DFT results

Within r²SCAN, D03 Ta3W (space group Fm-3m) is found to have a bulk modulus of 229 GPa.
Within r²SCAN, a (01-11) slab of Sc9Cd3O2 (space group P-3m1, No. 164) is found to have a work function of 3.5 eV.
Within a photodiode's simulation (drift-diffusion, with HSE06's gap and carriers and r2SCAN's spectrum), stannite CuZn2GaSe4 (space group I-42m) (remark: for evenly absorbed light, since the calculation absorbs none) is found to have a photodiode bandwidth of 5.63 GHz and a saturation current density of 909.0 A/cm².
Within Boltzmann equation in r2SCAN+rVV10, Ga4GeSb2Te (space group I-42m) is found to have a share of the lattice thermal conductivity that is tunnelling between modes at 300 K by the Boltzmann equation in r2SCAN of 0.82 %, a ratio of the best direction's lattice thermal conductivity to the worst's at 300 K by the Boltzmann equation in r2SCAN of 1.14, a lattice thermal conductivity in its worst direction at 300 K by the Boltzmann equation in r2SCAN of 12.33 W/(m K), a mean width of the phonons, as a share of their frequency, at 300 K by the Boltzmann equation in r2SCAN of 0.76 % and a mean lattice thermal conductivity in r2SCAN with dispersion forces at 300 K of 13.46 W/(m K).
chalcopyrite Ga0.5Al0.5As was studied in r2SCAN+rVV10, an upper bound, where its depth of the polar well equals 0.0 meV per atom and its barrier to reversing the polarisation equals 0.0 meV per atom.
Within r²SCAN, alpha-ZnP2 (space group P43212) is found to have a lattice thermal conductivity along a at 300 K by the Boltzmann equation in r2SCAN of 20.49 W/(m K), a lattice thermal conductivity along b at 300 K by the Boltzmann equation in r2SCAN of 20.49 W/(m K), a lattice thermal conductivity along c at 300 K by the Boltzmann equation in r2SCAN of 17.91 W/(m K), a free path beyond which half of the heat is carried at 300 K by the Boltzmann equation in r2SCAN of 407.9 nm, a mean lattice thermal conductivity with one isotope of each element at 300 K by the Boltzmann equation in r2SCAN of 20.24 W/(m K) and a share of the heat-carrying phonons' scattering that is by four-phonon collisions at 300 K by the Boltzmann equation in r2SCAN of 6.0 %. Experiment gives it a thermal conductivity of 14 W/(m K) (single crystal, 300 K).
KCu2H3P2O8F2 (space group C2/m, No. 12) was studied in r2SCAN+U, where its density equals 3.32 g/cm³ and its energy above competing phases equals 2 meV/atom.
Within r2SCAN+U, γ-Ni2SiO4 is found to have a net magnetic moment of 0.0 μB per atom.
Within Boltzmann equation in r2SCAN, BaCa5O6 (space group C2/m, No. 12) is found to have a share of the lattice thermal conductivity that is tunnelling between modes at 300 K by the Boltzmann equation in r2SCAN of 16.63 %, a ratio of the best direction's lattice thermal conductivity to the worst's at 300 K by the Boltzmann equation in r2SCAN of 1.42, a lattice thermal conductivity in its worst direction at 300 K by the Boltzmann equation in r2SCAN of 2.35 W/(m K), a mean width of the phonons, as a share of their frequency, in r2SCAN at 300 K of 3.5 % and a mean lattice thermal conductivity in r2SCAN at 300 K of 2.9 W/(m K).
Within r²SCAN, Sc5S7 (space group C2/m, No. 12) is found to have a shear modulus of 47 GPa and a Young's modulus of 121 GPa.
Within r²SCAN, VFe2AlB4 (space group Pmmm, No. 47) is found to have a net magnetic moment of 0.0 μB per atom.
ordered CuIn0.5Al0.5O2 (space group P-3m1, No. 164) was studied in r²SCAN, where its volume equals 12 Å³ per atom.